With GGA-PBEsol, we obtain for hydrophilite (CaCl2) a volume of 27.7 Å³/atom. In experiments on it, the volume is 28.09 Å³/atom (diffraction).
Calculations on Pb2ZnO3 (P4mm) with rev-vdW-DF2 yield a hole mass (harmonic mean over directions) of 0.805 m_e.
With GGA-PBE, we obtain for ZnCdTe2 (P-4m2) a formation energy of -0.45 eV/atom.
With GGA-PBE, we obtain for Sr3Ti2SnO9 (P4/mmm) (-2.4% uniaxial strain along [001]) (remark: doubtful) a hole mass (harmonic mean over directions) of 1.162 m_e.